1. PdAgSnSb [P3m1]: GGA-PBEsol calculated E_g 0.00 eV
2. scheelite-type MoCaO4 [I41/a, No. 88]: r²SCAN calculated E_g 3.75 eV [observed: band gap = 4.5 eV (tetragonal scheelite, single crystal, optical absorption)]
3. SiGe [P-6m2, No. 187]: GW (G₀W₀@PBE) calculated E_g 0.86 eV [observed: Si0.5Ge0.5 (alloy, amorphous): optical gap = 1.43 eV (film, hydrogenated a-Si,Ge:H, about 50 at.% Ge, magnetron sputtered, Tauc plot)]
4. wurtzite ZnSe [P63mc]: HSE06+D3(BJ) calculated E_g 2.49 eV [observed: band gap = 2.8 eV (wurtzite, 0 K, direct)]